First-principles data

When monoclinic Co1 Ge1 Ni3 Si3 (Pm) (+2% (001) biaxial strain) is calculated with GFN1-xTB (tight binding) (remark: doubtful: it relaxed to a cell whose proportions differ from the given one's by over 8%), the volume is 13.5 Å³/atom.
We ran GGA-PBE on orthorhombic Cl1 Cu1 Mg1 P1 (Pmm2) (uniaxial strain ε = -1.5% along [100]) and found that its volume is 22.6 Å³/atom.
As measured, LiHg (Pm-3m) has a volume of 17.76 Å³/atom (diffraction). We ran GGA-PBE on CsCl-type LiHg (Pm-3m) and found that its volume is 17.2 Å³/atom.
When AgCu2Sb (F-43m) (at 2 GPa) is calculated with DFT-LDA, the volume is 15.4 Å³/atom.
When rhombohedral As1 Sb1 Se1 Te2 (R3m) is calculated with PET-MAD-S 1.6+D3(BJ) (machine-learned potential), the volume is 28.7 Å³/atom.
As measured, YTaO4 (P2/c) at ambient pressure has a volume of 12.21 Å³/atom (diffraction). We ran revTPSS on YTaO4 (P-4m2) (at 6 GPa) and found that its volume is 11.1 Å³/atom.
We ran PW91+U on trigonal Hg1 Mn1 Se1 Te1 (P3m1) and found that its volume is 31.9 Å³/atom.
We ran GGA-PBE on monoclinic Al4 Ti3 (C2/m) and found that its volume is 16.3 Å³/atom.
We ran GGA-PBE on hexagonal C2 Si1 Ta1 (P63mc) and found that its volume is 12.4 Å³/atom.
We ran r2SCAN meta-GGA on orthorhombic Ni1 W1 Zr1 (Imma) (magnetic moments reversed on every other (110) plane) and found that its volume is 16.3 Å³/atom.
Experiment gives BP (F-43m) at ambient pressure a volume of 11.77 Å³/atom (diffraction). We ran PET-MAD-S 1.6 (machine-learned potential) on wurtzite boron monophosphide (under 10 GPa) and found that its volume is 11.1 Å³/atom.
When rhombohedral Cd1 Mg1 S1 Te1 (R3m) (+3% (10-10) biaxial strain) is calculated with GGA-PBE, the volume is 30.4 Å³/atom.
When In2ScAlN4 (R3m) (-1% biaxial strain in the (0001) plane) is calculated with GGA-PBEsol, the volume is 11.0 Å³/atom.
When rhombohedral Cd2 Cl1 P1 (R-3m) is calculated with GGA-PBE, the volume is 23.1 Å³/atom.
When unstrained BN (F-43m) is measured, the volume is 5.91 Å³/atom (diffraction). We ran DFT-LDA on c-boron nitride (uniaxial strain ε = -1.5% along [111]) and found that its volume is 5.7 Å³/atom.
In the lab, Co2Si (Pnma) shows a volume of 10.89 Å³/atom (diffraction). When Co2Si (Pnma) (spins alternating (010) planes) is calculated with GGA-PBE, the volume is 10.6 Å³/atom.
As measured, Ni3Fe (Pm-3m) has a volume of 11.14 Å³/atom (diffraction). We ran EAM (force field) on Ni3Fe (Pmmn) and found that its volume is 10.5 Å³/atom.
Measurements on Cs2AgBiCl6 (Fm-3m) at ambient pressure find a volume of 31.43 Å³/atom (293 K, diffraction). When Cs2AgBiCl6 (Fm-3m) (at 4 GPa) is calculated with PET-OMAD-S (machine-learned potential), the volume is 27.4 Å³/atom.
We ran PET-OMat-S (machine-learned potential) on hexagonal Ge3 N8 Si3 (P-6) (+3.6% (0001) biaxial strain) and found that its volume is 12.3 Å³/atom.
When orthorhombic Hf1 N5 Ti4 (Immm) (under 16 GPa) is calculated with SevenNet-l3i5 (machine-learned potential), the volume is 9.6 Å³/atom.
As measured, unstrained SiC (R3m) has a volume of 10.33 Å³/atom (diffraction). When trigonal carborundum (P3m1) (uniaxial strain ε = +3% along [0001]) is calculated with GGA-PBEsol, the volume is 10.6 Å³/atom.
When cubic Ir1 Mg1 O6 Sr2 (Fm-3m) (-1.2% (001) biaxial strain) is calculated with PET-OMat-S (machine-learned potential) (remark: not the ground state), the volume is 12.5 Å³/atom.
We ran PBE+D3(BJ) on WMoS4 (P-6m2) (-3% biaxial strain in the (0001) plane) and found that its volume is 16.5 Å³/atom.
When Mg3Zn2O5 (C2/m) (+1.5% uniaxial strain along [001]) is calculated with GGA-PBEsol, the volume is 9.6 Å³/atom.
We ran PET-OMAD-S (machine-learned potential) on tetragonal B2 N5 Sc3 (I4/mmm) and found that its volume is 9.9 Å³/atom.
When tetragonal Hf1 O4 W1 (P4/mmm) is calculated with AM05, the volume is 10.2 Å³/atom.
When monoclinic Al1 Mg10 Tl1 (C2) is calculated with PET-MAD-S 1.6 (machine-learned potential), the volume is 22.1 Å³/atom.
We ran GGA-PBE on monoclinic In1 N2 Sc1 (C2/m) and found that its volume is 12.3 Å³/atom.
When trigonal Hg1 S2 Zn1 (P3m1) (under 3 GPa) is calculated with Stillinger-Weber (force field), the volume is 21.6 Å³/atom.
When tetragonal hafnium titanate (P4/mmm) is calculated with CHGNet 0.3.0 (machine-learned potential), the volume is 10.2 Å³/atom.
We ran SevenNet-l3i5 (machine-learned potential) on trigonal Mo2 N4 W1 Zr1 (P-3m1) (-0.5% (11-20) biaxial strain) and found that its volume is 10.8 Å³/atom.
When orthorhombic Cu3 In3 Sb2 (Pmm2) is calculated with PET-OMat-S (machine-learned potential), the volume is 22.2 Å³/atom.